Simulation summary

tetragonal K2MgCl2Br2 (space group I4/mmm) was studied in SCAN, where its volume equals 28 Å³/atom.
Within PBEsol, hexagonal KSnBi (space group P6_3mc) (remark: without LO-TO splitting) is found to have a highest-frequency Γ mode without LO–TO splitting of 150 cm-1.
cubic BaTiO3 (space group Pm-3m) (under 16 GPa pressure) was studied in optB88-vdW, where its calculated energy gap equals 1.9 eV. When BaTiO3 (Pm-3m) at ambient pressure is measured, the band gap is 3.41 eV (thermal gap from high-temperature equilibrium conductivity (above 600 C), conductivity minimum vs PO2).
monoclinic C28H16N2 (space group C2/c) (under 1.5 GPa pressure) was studied in rVV10, where its lowest zone-center optical phonon frequency (negative if imaginary) equals 25.76 cm-1.
Within PBEsol, orthorhombic BaCa3Se4 (space group Imma) is found to have a calculated energy gap of 1.8 eV.
Within SevenNet-l3i5+D3(BJ) (machine-learned potential), NaScTi2O6 (space group R3) is found to have a formation energy from the elements of -3.1 eV atom⁻¹.
tetragonal MgCd2Hg2Se5 (space group I-4m2) was studied in WC (remark: doubtful: the gap is so narrow that the bands may be inverted), where its reciprocal of the direction-averaged inverse hole effective mass equals 0.083 m_0.
tetragonal CuPTe3 (space group P4_2/mnm) was studied in PBEsol+D3, where its D(E) averaged from about 0.4 eV below to about 0.4 eV above E_F equals 0.514 states/eV per atom.
Co2Pt2Fe (space group Imm2) was studied in PET-OMat-S (machine-learned potential), where its lowest zone-center optical phonon frequency (negative if imaginary) equals 90.70 cm-1.
Within PET-OMAD-S (machine-learned potential), orthorhombic Pt3Pd2In (space group Fddd) is found to have a bulk modulus B_0 of 206 GPa.
normal spinel Mg2SnO4 (space group Fd-3m) was studied in PBEsol, where its effective mass of electrons equals 0.26 m_0.
monoclinic BaIn2O4 (space group P2_1/m) (+1.6% equibiaxial strain in (100), other strain components zero) was studied in TPSSh, where its calculated direct gap E_g,dir equals 3.149 eV. Experiment gives unstrained BaIn2O4 (monoclinic, P21/c) a band gap of 2.8 eV (powder, diffuse reflectance).
ZrGaCd2 (space group I4/mmm) was studied in PET-OMAD-S (machine-learned potential), where its single-crystal elastic constant C44 equals 22.84 GPa and its Poisson's ratio from the Hill-averaged bulk and shear moduli equals 0.405.
tetragonal Li8Ag (space group I4/mmm) was studied in HSE06, where its calculated energy gap equals 0.0 eV.
Within HSE06, triclinic Pt2NiPdTe8 (space group P-1) (remark: doubtful: it includes the strain energy of another functional's geometry) is found to have a formation energy from the elements of -0.4 eV atom⁻¹.
Within r2SCAN, monoclinic InMoW2Se3 (space group P2_1/m) is found to have a mass density of 8.405 g/cm3, an average nearest-neighbor distance of 2.751 Å, a lattice parameter a of 9.089 Å, a lattice parameter b of 4.488 Å, a length of lattice vector c of 9.097 Å and a β (conventional cell) of 119.8 degrees.